Cu₂Ca₃O₄Cl₂ (#139) was studied in DFT-r2SCAN, where its V/N equals 14.4 Å^3/atom. LiBeCO₃F (#146) was studied in DFT-HSE06, where its V/N equals 11.9 Å^3/atom. Ni₁₅Fe₄Nd₅B₆ (#191) was studied in DFT-r2SCAN (remark: 4f moments left out; the magnetic order is undecided), where its maximum on-site magnetic moment equals 3.01 Bohr magnetons, its volume magnetization μ0M equals 0.00 T, its absolute spin polarisation at the Fermi level equals 0.0 % and its ferromagnetic stabilization energy relative to the lowest competing magnetic order equals 0.0 meV per magnetic atom. NiAg₂Br₆ (#148) was studied in r2SCAN+rVV10, where its maximum on-site magnetic moment equals 1.55 Bohr magnetons, its volume magnetization μ0M equals 0.20 T, its absolute spin polarisation at the Fermi level equals 87 % and its ferromagnetic stabilization energy relative to the lowest competing magnetic order equals 11 meV per magnetic atom. BiPb₂O₆ (#136) was studied in DFT-r2SCAN, where its V/N equals 14.5 Å^3/atom. Within DFT-r2SCAN, CuMnThGe₂ (#129) is found to have a D_calc of 9.00 g/cm^3, an energy above the convex hull of competing phases of 39 meV per atom, an energy of cohesion of 4.68 eV per atom and a N(EF) of 0.32 per eV per atom. YRbTe₂ (#194) was studied in DFT-r2SCAN, where its D_calc equals 4.74 g/cm^3, its energy above the convex hull of competing phases equals -127 meV per atom and its energy of cohesion equals 4.01 eV per atom. Ag₄Na (#11) was studied in DFT-r2SCAN, where its calculated E_gap equals 0.00 eV. Within r2SCANh, magnesium silicide (Mg₂Si) (#225) is found to have a calculated lowest direct bandgap of 2.91 eV and a D_calc of 2.01 g/cm^3. When it is measured, the smallest direct gap is 2.17 eV (roughly, at 77 K, by reflectivity) and the density is 1.94 g/cm³ (300 K). ZrMnN (#129) was studied in r2SCAN+rVV10, where its D_calc equals 6.93 g/cm^3, its energy of cohesion equals 6.03 eV per atom and its N(EF) equals 0.497 per eV per atom. Within DFT-PBE, Sc₂HgO₄ (#227) is found to have a net magnetic moment μ of 0.00 Bohr magnetons per atom. GdSbTe (#129) was studied in r2SCAN+rVV10, where its D_calc equals 7.95 g/cm^3, its energy above the convex hull of competing phases equals -95 meV per atom, its energy of cohesion equals 4.51 eV per atom and its N(EF) equals 0.19 per eV per atom. BaBiTa2N5 (Amm2) was studied in DFT-r2SCAN, where its V/N equals 14.6 Å^3/atom. V₂NbNaO₈ (#31) was studied in r2SCAN+rVV10, where its formation energy from the elements equals -2.62 eV per atom. Ba₅SrO₁₀C₂ (#4) was studied in DFT-r2SCAN, where its D_calc equals 5.65 g/cm^3, its energy above the convex hull of competing phases equals 56 meV per atom and its energy of cohesion equals 5.65 eV per atom. MoCoNiO₆ (#149) was studied in r2SCAN+U, where its V/N equals 10.1 Å^3/atom.